CaMn2P2 (P-3m1), +1.5% uniaxial strain along [0001] by DFT (LDA) -> density of states within about 0.2 eV of the Fermi level 0.733 states/eV per atom, spin polarisation near the Fermi level 12.54 %, largest spin moment on one atom 1.979 μB [expt.: CaMn2P2 (P-3m1): ordered moment 4.2 μB (for Mn, give or take 0.5, at a low temperature, by neutron diffraction, on a single crystal)]
PdPtNi2 (P4/mmm), on the lattice of FePtNi2 by SCAN -> density of states within about 0.2 eV of the Fermi level 1.083 states/eV per atom, mean Fermi velocity 3.401 10⁵ m/s, spin polarisation near the Fermi level -65.48 %, largest spin moment on one atom 0.915 μB